Computed values

Q: What does PBE give for Ca2Sn (Pnma)?
A: The length of lattice vector a is 7.811 Å, the unit-cell parameter b is 5.128 Å and the c lattice constant is 9.602 Å.
In experiments on it, a = 7.975, b = 5.044 Å (experimental column, on the paper's own axes).

Q: What does PBEsol give for the (100) surface of monoclinic ordered Sc0.6Al0.4N (C2/m, #12) (d_slab = 17.7 Å)?
A: The EA is 4.60 eV.

Task: estimate the SevenNet-l3i5 (machine-learned potential) result for the (100) surface of Ag2AlGaAs2I2 (C2) (6.1 Å film).
Answer: surface energy per unit area 0.20 J/m2

Q: What does PBEsol give for a nanosheet of monoclinic HfSe2Te2Zr (Pm, #6) (number of layers: 1)?
A: The work function is 4.96 eV.

Q: What does PBE give for the (100) surface of cubic PdSe2 (Pa-3, #205) (d_slab = 12.4 Å)?
A: The work function is 4.82 eV.
Experiment gives PdSe2 (puckered pentagonal layered, Pbca) a work function of 4.88 eV (film, 20 layers, Kelvin probe force microscopy).

Q: What does rev-vdW-DF2 give for a Cl dopant on a Se site (Cl_Se) (site 5 of 7) in monoclinic ordered MoS0.25Se1.75 (Pm, #6) (1 in every 14 substituted)?
A: The length of lattice vector a is 5.671 Å, the unit-cell parameter b is 3.280 Å, the c lattice constant is 12.90 Å, the average distance from the dopant site to its 3 nearest neighbors is 2.527 Å and the atomic volume change ΔΩ/Ω_0 is -0.884 %.

Task: estimate the MACE-MPA-0 (machine-learned potential) result for PbGeSi (Cm).
Answer: formation energy per atom 0.25 eV atom⁻¹

Task: estimate the PBE result for an As dopant on a Si site (As_Si) (site 2 of 7) in monoclinic ordered PtGe0.125Si0.875 (Pm, #6) (with 14.3% arsenic).
Answer: density of states N(E) averaged over approximately E_F ± 0.4 eV 0.283 states/eV per atom